Calculated properties

Compound & Space group & Case & Theory & Remark & Result & experimental value \\
\hline
CoNiSi & Pnma & (010) surface, 5.5 Å film & DFT-PBEsol & - & surface energy 2.6 J/m2 & - \\
ZrWC2 & - & (11-20) film, about 9 Å thick (on the ordered crystal's own axes), with Ti for the outermost W & DFT-r2SCAN & - & density of states within about 0.2 eV of the Fermi level 0.325 states/eV per atom; largest spin moment on one atom 0.000 μB & - \\
CdI2-type stannic selenide & - & sheet, 2-layer-thick film & r2SCAN+rVV10 & - & electron affinity 5.3 eV & SnSe2 (P-3m1): electron affinity = 5.18 eV (n-type) \\
monoclinic TaWTi$_6$C$_8$ & P2/m, #10 & - & DFT-PBE & - & computed band gap 0.0 eV & - \\
monoclinic Ge$_3$SiO$_8$ & C2/m, #12 & neutral missing O atom (site 3 of 3), 36 atoms per supercell & HSE06@PBE & - & computed widest gap near the Fermi level 3.390 eV; computed gap between filled and empty levels 3.390 eV & - \\
antifluorite K2ReCl6 & Fm-3m & - & DFT-r2SCAN & not the ground state & computed band gap 1.8 eV & - \\
Pt$_2$S$_3$Te & - & sheet & PBE+D3(BJ) & doubtful & ionization energy 5.1 eV & - \\
monoclinic MnFeGa$_2$F$_{10}$ & C2/m, #12 & - & DFT-PBE & - & mean distance from Ga to its 6 nearest neighbours 1.909 Å & - \\
rock-salt AgCl & Fm-3m & (001) surface, 21.8 Å film & PBE0@PBE & - & electron affinity 3.8 eV & AgCl (Fm-3m): electron affinity = 3 eV \\
tetragonal BaMn$_2$Sb$_2$ & I4/mmm, #139 & - & DFT-PBEsol & not the ground state & density of states within about 0.4 eV of the Fermi level 0.876 states/eV per atom; spin polarisation near the Fermi level -32.90 %; largest spin moment on one atom 3.381 μB & ordered moment = 3.83 μB (tetragonal ThCr2Si2-type, single crystal, for Mn, 6 K, single-crystal neutron diffraction) \\
orthorhombic Pb$_3$BaHF$_7$ & Amm2, #38 & - & HSE03 & - & computed band gap 4.3 eV & - \\
KBiS2 & R-3m & Cl substituting for S, 1 in 14 & RPBE & doubtful & net spin moment of the cell 0.222 μB; largest spin moment on one atom 0.044 μB & - \\